{"compound": "zirconium titanium oxide (ZrTiO4)", "space_group": "#119", "system": "+1.2% uniaxial deformation along [110]", "method": "GGA-PBEsol", "lattice parameter a [angstrom]": 3.892, "c [angstrom]": 10.09, "mass per unit volume [g cm⁻³]": 4.412, "nearest-neighbor distance averaged over all atoms [angstrom]": 1.977, "shortest center-to-vertex distance in the Ti coordination polyhedron [angstrom]": 1.959, "longest Ti–X distance (X = first-shell neighbor) [angstrom]": 1.979, "experiment": "unstrained ZrTiO4 (orthorhombic, Pbcn): density = 5.06 g/cm³"}
{"compound": "LaYPt4Ga4", "space_group": "P4mm", "method": "GGA-PBEsol", "lattice parameter a [angstrom]": 4.156, "c [angstrom]": 10.69, "mass per unit volume [g cm⁻³]": 11.57, "nearest-neighbor distance averaged over all atoms [angstrom]": 2.623, "shortest center-to-vertex distance in the Pt coordination polyhedron [angstrom]": 2.415, "longest Pt–X distance (X = first-shell neighbor) [angstrom]": 2.555}
{"compound": "hafnium titanium germanide (HfTiGe2)", "space_group": "#51", "system": "-1.5% equibiaxial strain in (001)", "method": "GGA-PBE", "lattice parameter a [angstrom]": 7.502, "b-axis lattice constant [angstrom]": 3.776, "c [angstrom]": 4.904, "mass per unit volume [g cm⁻³]": 8.883, "nearest-neighbor distance averaged over all atoms [angstrom]": 2.662, "shortest center-to-vertex distance in the Hf coordination polyhedron [angstrom]": 2.662}
{"compound": "hafnium zirconium titanium nitride (HfZrTiN3)", "space_group": "#156", "system": "-1% uniaxial deformation along [0001]", "method": "GGA-PBEsol", "lattice parameter a [angstrom]": 3.147, "c [angstrom]": 7.559, "mass per unit volume [g cm⁻³]": 9.208, "nearest-neighbor distance averaged over all atoms [angstrom]": 2.189, "shortest center-to-vertex distance in the Zr coordination polyhedron [angstrom]": 2.240, "longest Zr–X distance (X = first-shell neighbor) [angstrom]": 2.278}
{"compound": "trigonal Te", "space_group": "#154", "system": "+0.8% uniaxial deformation along [1-100]", "method": "GGA-PBEsol", "lattice parameter a [angstrom]": 4.337, "c [angstrom]": 5.948, "mass per unit volume [g cm⁻³]": 6.592, "nearest-neighbor distance averaged over all atoms [angstrom]": 2.909, "shortest center-to-vertex distance in the Te coordination polyhedron [angstrom]": 2.908, "longest Te–X distance (X = first-shell neighbor) [angstrom]": 2.911, "experiment": "unstrained Te (hexagonal-rhombohedral, P3121): density = 6.25 g/cm³; unstrained Te (α (γSe type), P3121): a = 4.457, c = 5.926 Å (298 K)"}
{"compound": "Sb", "space_group": "#221", "method": "r2SCAN meta-GGA", "lattice parameter a [angstrom]": 3.094, "mass per unit volume [g cm⁻³]": 6.826, "nearest-neighbor distance averaged over all atoms [angstrom]": 3.094, "experiment": "a = 3.16 Å (diffraction); Sb (grey, R-3m): density = 6.69 g/cm³"}
{"compound": "hafnium zirconium niobium oxide (HfZr2NbO8)", "space_group": "#111", "system": "P = 7.5 GPa", "method": "GGA-PBEsol", "lattice parameter a [angstrom]": 5.008, "c [angstrom]": 5.005, "mass per unit volume [g cm⁻³]": 7.695, "nearest-neighbor distance averaged over all atoms [angstrom]": 2.051, "⟨d⟩ from the Nb site to its 4 NNs [angstrom]": 1.978}
{"compound": "aluminum antimonide (AlSb)", "space_group": "#216", "method": "GGA-PBEsol", "lattice parameter a [angstrom]": 6.157, "mass per unit volume [g cm⁻³]": 4.232, "nearest-neighbor distance averaged over all atoms [angstrom]": 2.666, "minimum distance from Al to any other atom [angstrom]": 2.666, "experiment": "a = 6.14 Å (zincblende, 298 K), density = 4.26 g/cm³ (cubic, 298 K)"}
{"compound": "wurtzite InSb", "method": "r2SCAN meta-GGA", "lattice parameter a [angstrom]": 4.625, "c [angstrom]": 7.614, "mass per unit volume [g cm⁻³]": 5.570, "nearest-neighbor distance averaged over all atoms [angstrom]": 2.838, "minimum distance from In to any other atom [angstrom]": 2.838, "experiment": "InSb (P63mc): a = 4.571, c = 7.522 Å (nanostructure, X-ray diffraction); InSb (cubic, F-43m): density = 5.775 g/cm³ (300 K)"}
{"compound": "yttrium scandium aluminum nitride (Y3Sc2AlN6)", "space_group": "#156", "method": "GGA-PBE", "lattice parameter a [angstrom]": 3.301, "c [angstrom]": 16.03, "mass per unit volume [g cm⁻³]": 5.134, "nearest-neighbor distance averaged over all atoms [angstrom]": 2.306}
{"compound": "NbSn2 intermetallic", "space_group": "#70", "system": "+0.5% uniaxial deformation along [010]", "method": "DFT-LDA", "lattice parameter a [angstrom]": 5.591, "b-axis lattice constant [angstrom]": 9.781, "c [angstrom]": 18.88, "mass per unit volume [g cm⁻³]": 8.502, "nearest-neighbor distance averaged over all atoms [angstrom]": 2.854, "shortest center-to-vertex distance in the Nb coordination polyhedron [angstrom]": 2.817, "experiment": "NbSn2 (Fddd): a = 5.648, b = 9.86, c = 19.127 Å (diffraction, on the paper's own axes); unstrained NbSn2 (Fddd): density = 8.08 g/cm³"}
{"compound": "TiAl3-type TaGa3", "method": "GGA-PBE", "lattice parameter a [angstrom]": 3.831, "c [angstrom]": 8.750, "mass per unit volume [g cm⁻³]": 10.09, "nearest-neighbor distance averaged over all atoms [angstrom]": 2.709, "experiment": "a = 3.796, c = 8.704 Å (D022)"}
{"compound": "iron cobalt oxide (FeCoO2)", "space_group": "#156", "system": "-0.75% uniaxial deformation along [0001]", "method": "GGA-PBEsol", "lattice parameter a [angstrom]": 3.064, "c [angstrom]": 13.78, "mass per unit volume [g cm⁻³]": 6.529, "nearest-neighbor distance averaged over all atoms [angstrom]": 2.100, "shortest center-to-vertex distance in the Co coordination polyhedron [angstrom]": 2.089, "longest Co–X distance (X = first-shell neighbor) [angstrom]": 2.116}
{"compound": "WTi3S3Se5", "space_group": "#6", "method": "PBE+D3(BJ)", "lattice parameter a [angstrom]": 5.827, "b-axis lattice constant [angstrom]": 3.336, "c [angstrom]": 12.14, "mass per unit volume [g cm⁻³]": 5.758, "nearest-neighbor distance averaged over all atoms [angstrom]": 2.459, "lattice angle β of the conventional cell [deg]": 90.81}
{"compound": "Si7C6Ge", "space_group": "#44", "system": "-0.8% uniaxial deformation along [001]", "method": "GGA-PBE", "lattice parameter a [angstrom]": 3.103, "b-axis lattice constant [angstrom]": 23.18, "c [angstrom]": 4.488, "mass per unit volume [g cm⁻³]": 3.512, "nearest-neighbor distance averaged over all atoms [angstrom]": 1.931, "shortest center-to-vertex distance in the C coordination polyhedron [angstrom]": 1.875}
{"compound": "V6Ru16AsP6", "space_group": "#225", "method": "GGA-PBE", "lattice parameter a [angstrom]": 11.65}
{"compound": "stannite-type Cu2CdSnSe4", "method": "r2SCAN meta-GGA", "lattice parameter a [angstrom]": 5.856, "c [angstrom]": 11.47, "mass per unit volume [g cm⁻³]": 5.691, "nearest-neighbor distance averaged over all atoms [angstrom]": 2.473, "shortest center-to-vertex distance in the Se coordination polyhedron [angstrom]": 2.422, "longest Se–X distance (X = first-shell neighbor) [angstrom]": 2.664, "experiment": "a = 5.81 Å, density = 5.77 g/cm³ (tetragonal)"}
{"compound": "hafnium titanium vanadium oxide (HfTi2VO8)", "space_group": "#3", "system": "+2% uniaxial deformation along [010]", "method": "DFT-LDA", "lattice parameter a [angstrom]": 5.287, "b-axis lattice constant [angstrom]": 5.455, "c [angstrom]": 5.488, "mass per unit volume [g cm⁻³]": 5.434, "nearest-neighbor distance averaged over all atoms [angstrom]": 1.911, "shortest center-to-vertex distance in the V coordination polyhedron [angstrom]": 1.871}
{"compound": "ZnSiN2", "space_group": "#160", "method": "GGA-PBE", "lattice parameter a [angstrom]": 3.086, "c [angstrom]": 15.69, "mass per unit volume [g cm⁻³]": 4.678, "nearest-neighbor distance averaged over all atoms [angstrom]": 1.790, "shortest center-to-vertex distance in the Si coordination polyhedron [angstrom]": 1.658, "longest Si–X distance (X = first-shell neighbor) [angstrom]": 1.658}
{"compound": "gallium aluminum arsenide (Ga5AlAs6)", "space_group": "#8", "system": "-0.5% equibiaxial strain in (001)", "method": "r2SCAN meta-GGA", "lattice parameter a [angstrom]": 14.80, "b-axis lattice constant [angstrom]": 3.978, "c [angstrom]": 9.584, "mass per unit volume [g cm⁻³]": 5.047, "nearest-neighbor distance averaged over all atoms [angstrom]": 2.445, "shortest center-to-vertex distance in the Ga coordination polyhedron [angstrom]": 2.443}
{"compound": "Ge8SSe7", "space_group": "#8", "method": "rev-vdW-DF2", "lattice parameter a [angstrom]": 8.803, "b-axis lattice constant [angstrom]": 7.724, "c [angstrom]": 10.96, "mass per unit volume [g cm⁻³]": 5.194, "nearest-neighbor distance averaged over all atoms [angstrom]": 2.556, "lattice angle β of the conventional cell [deg]": 90.15}
{"compound": "HfZr2S6", "space_group": "P-3m1", "method": "DFT-LDA", "lattice parameter a [angstrom]": 4.653, "c [angstrom]": 8.572, "mass per unit volume [g cm⁻³]": 5.717, "nearest-neighbor distance averaged over all atoms [angstrom]": 2.513, "shortest center-to-vertex distance in the Hf coordination polyhedron [angstrom]": 2.496, "longest Hf–X distance (X = first-shell neighbor) [angstrom]": 2.705}
{"compound": "La2SO6", "space_group": "#15", "system": "-0.8% equibiaxial strain in (010)", "method": "GGA-PBE", "lattice parameter a [angstrom]": 14.35, "b-axis lattice constant [angstrom]": 4.351, "c [angstrom]": 8.379, "mass per unit volume [g cm⁻³]": 5.391, "nearest-neighbor distance averaged over all atoms [angstrom]": 1.891, "shortest center-to-vertex distance in the O coordination polyhedron [angstrom]": 1.484, "experiment": "La2SO6 (C2/c): a = 14.349, b = 4.285, c = 8.386 Å (powder, neutron and X-ray diffraction, on the paper's own axes); unstrained La2SO6 (C2/c): density = 5.56 g/cm³ (directly measured, not X-ray density)"}
{"compound": "beta-SnSe", "system": "-0.8% uniaxial deformation along [001]", "method": "rev-vdW-DF2", "lattice parameter a [angstrom]": 4.281, "b-axis lattice constant [angstrom]": 11.76, "c [angstrom]": 4.239, "mass per unit volume [g cm⁻³]": 6.150, "nearest-neighbor distance averaged over all atoms [angstrom]": 2.742, "shortest center-to-vertex distance in the Sn coordination polyhedron [angstrom]": 2.742, "experiment": "unstrained SnSe (Pnma): density = 6.179 g/cm³ (273 K)"}